{"formula": "ScIn2Al", "sg": "I-4m2", "xc": "AM05", "calculated Eg [eV]": 0.0}
{"formula": "LaInSi2", "sg": "No. 164", "xc": "PBEsol", "calculated Eg [eV]": 0.0}
{"formula": "ordered Rb0.5Cs2.5P", "sg": "No. 156", "xc": "LDA", "calculated Eg [eV]": 0.0}
{"formula": "8H-ZnS", "lab value": "band gap 3.83 eV (8H)", "xc": "PBEsol", "calculated Eg [eV]": 2.1}
{"formula": "VSn", "sg": "No. 65", "xc": "HSEsol", "calculated Eg [eV]": 0.0}
{"formula": "Ta2Ti3VC3", "sg": "No. 156", "xc": "PBEsol", "calculated Eg [eV]": 0.0}
{"formula": "2H-WS2", "sg": "P63/mmc", "case": "at 4 GPa", "lab value": "WS2 (2H, P63/mmc) at ambient pressure: band gap 1.4 eV (bulk, indirect)", "xc": "PBE0-1/3", "calculated Eg [eV]": 2.3}
{"formula": "Hf2TiVN2", "sg": "Pm", "xc": "HSE06", "calculated Eg [eV]": 0.0}
{"formula": "MgHg2Zn3S6", "sg": "No. 156", "xc": "DD-RSH-CAM", "calculated Eg [eV]": 2.3}
{"formula": "wurtzite CdTe", "case": "-1% [0001] uniaxial strain", "lab value": "CdTe (P63mc): band gap 1.47 eV (film, UV-Vis absorption)", "xc": "M11-L", "calculated Eg [eV]": 2.1}
{"formula": "CaPdAuGa", "sg": "No. 160", "xc": "N12-SX", "calculated Eg [eV]": 0.0}
{"formula": "ZrNb3O6", "sg": "No. 148", "xc": "r2SCAN", "calculated Eg [eV]": 1.2}
{"formula": "Y2VIr3", "sg": "R-3m", "xc": "rVV10", "calculated Eg [eV]": 0.0}
{"formula": "Ba2SrO3", "sg": "No. 63", "case": "at p = 1.5 GPa", "xc": "TM", "calculated Eg [eV]": 2.5}
{"formula": "Cd6SeS3Te2", "sg": "No. 5", "case": "[100]–[010] shear strain: +1.2%", "xc": "PBEsol", "calculated Eg [eV]": 0.5}
{"formula": "Na2PbSnCl6", "sg": "No. 146", "case": "-3% [0001] uniaxial strain", "xc": "HSE06", "calculated Eg [eV]": 4.3}
{"formula": "NbNi2Al", "sg": "P4/mmm", "case": "on the lattice of NbPd2Al", "lab value": "unstrained NbNi2Al (Heusler, Fm-3m): band gap 0 eV (a metal, no gap)", "xc": "LDA", "calculated Eg [eV]": 0.0}
{"formula": "In3Te4", "sg": "No. 166", "case": "+0.75% [1-100] uniaxial strain", "xc": "HISS+SOC", "calculated Eg [eV]": 0.0}
{"formula": "NbAg4", "sg": "No. 87", "case": "-2% isotropic strain within the (001) plane", "xc": "HSE06", "calculated Eg [eV]": 0.0}
{"formula": "Ru4Al3Sn", "sg": "Pmmm", "xc": "LDA+SOC", "calculated Eg [eV]": 0.0}
{"formula": "ordered MgSi0.5Ge0.5O3", "sg": "No. 12", "xc": "HSE06", "calculated Eg [eV]": 5.6}
{"formula": "Al6PAs4Sb", "sg": "No. 156", "xc": "mTASK", "calculated Eg [eV]": 1.8}
{"formula": "ZnSe", "sg": "No. 156", "lab value": "ZnSe (F-43m): band gap 2.7 eV (bulk)", "xc": "r²SCAN+SOC", "calculated Eg [eV]": 1.8}
{"formula": "A15 W", "case": "+0.5% [110] uniaxial strain", "lab value": "unstrained W (β, Pm-3n): band gap 0 eV (a metal, no gap)", "xc": "HSEsol+SOC", "calculated Eg [eV]": 0.0}
{"formula": "CaAuGe", "sg": "No. 194", "xc": "HISS+SOC", "calculated Eg [eV]": 0.0}
{"formula": "Cr2SiMoC4", "sg": "No. 156", "case": "lattice fixed to that of Ti2SiMoC4", "xc": "HSE06", "calculated Eg [eV]": 0.0}
{"formula": "BN", "sg": "No. 216", "case": "+2.4% [001] uniaxial strain", "lab value": "unstrained BN (cubic, F-43m): band gap 6.4 eV", "xc": "HSE06", "calculated Eg [eV]": 5.5}
{"formula": "HfPtCu2", "sg": "P4/mmm", "xc": "AM05+SOC", "calculated Eg [eV]": 0.0}
{"formula": "wolframite-type GaTaO4", "case": "-1.2% isotropic strain within the (001) plane", "lab value": "unstrained GaTaO4 (P2/c): band gap 4.61 eV (powder, diffuse reflectance)", "xc": "r2SCAN", "calculated Eg [eV]": 4.1}
{"formula": "C2INO", "sg": "No. 2", "case": "lattice fixed to that of C2BrNO", "xc": "HSE06+D3", "calculated Eg [eV]": 3.2}
{"formula": "TiAu2", "sg": "No. 139", "case": "+1.2% isotropic strain within the (100) plane", "xc": "LDA", "calculated Eg [eV]": 0.0}
{"formula": "Fe3Pd2", "sg": "No. 139", "xc": "PBEsol+DMFT", "calculated Eg [eV]": 0.0}